DFT results

When YBi3Ta12O36 [No. 8] is calculated with r²SCANh, the volume is 12.7 Å³ per atom. We ran r²SCAN on Hf6FeAl2 [No. 189] and found that its volume is 19.5 Å³ per atom. When Hf2SnO6 [No. 12] is calculated with r²SCAN+U, the volume is 11.4 Å³ per atom. We ran r²SCAN+rVV10 on K2MgSnTe4 [I-42m] and found that its volume is 33.7 Å³ per atom. In experiments on BaAgP (P63/mmc), the volume is 25.76 Å³/atom (diffraction). When BaAgP [No. 194] is calculated with r²SCAN, the volume is 26.1 Å³ per atom. When Mg32Rh31InSi32 [No. 8] is calculated with r²SCAN, the volume is 15.4 Å³ per atom. When VMo31O48 [No. 146] is calculated with r²SCAN+U, the volume is 12.0 Å³ per atom. When AgHg2GaSe4 [No. 121] is calculated with HSE06+D3, the volume is 26.0 Å³ per atom. We ran r²SCAN on Ga35CrN36 [No. 8] and found that its volume is 11.4 Å³ per atom. We ran HSE06 on Ca7SnV8O16 [No. 5] and found that its volume is 11.7 Å³ per atom. When Rh2IrTe6 [C2/m] is calculated with r²SCAN, the volume is 24.1 Å³ per atom. We ran B3LYP on Ba7ZnTa16O48 [No. 8] and found that its volume is 15.9 Å³ per atom. Measurements on YGa (Cmcm) find a volume of 23.79 Å³/atom (diffraction). We ran r²SCAN+rVV10 on YGa [No. 63] (ISPIN = 1) and found that its volume is 23.7 Å³ per atom. We ran r²SCAN on KSbClF3 [No. 61] and found that its volume is 19.8 Å³ per atom. Measurements on ErCoGa (Pnma) find a volume of 17.64 Å³/atom (diffraction). When ErCoGa [No. 62] is calculated with r²SCAN, the volume is 17.5 Å³ per atom. When Mn2Ir [No. 65] is calculated with r²SCAN, the volume is 13.8 Å³ per atom. We ran r²SCAN on TaMnIr2 [No. 123] and found that its volume is 14.8 Å³ per atom. We ran PBEsol on Ca3Ga2O6 [No. 139] and found that its volume is 12.2 Å³ per atom. When Ba3Sn2 [P43212] is calculated with r²SCAN, the volume is 40.2 Å³ per atom. When TbNi9In2 [No. 127] is calculated with r²SCAN, the volume is 13.4 Å³ per atom. We ran HSEsol on ordered ZnGe0.125Si0.875Sb2 [No. 82] and found that its volume is 26.9 Å³ per atom. When Pr3DyO6 [R-3] is calculated with r²SCAN, the volume is 17.0 Å³ per atom. When SrCeIr4Ge4 [P4/mmm] is calculated with r²SCAN, the volume is 18.6 Å³ per atom. When Tl3HgBr5 [No. 140] is calculated with HSEsol, the volume is 31.7 Å³ per atom.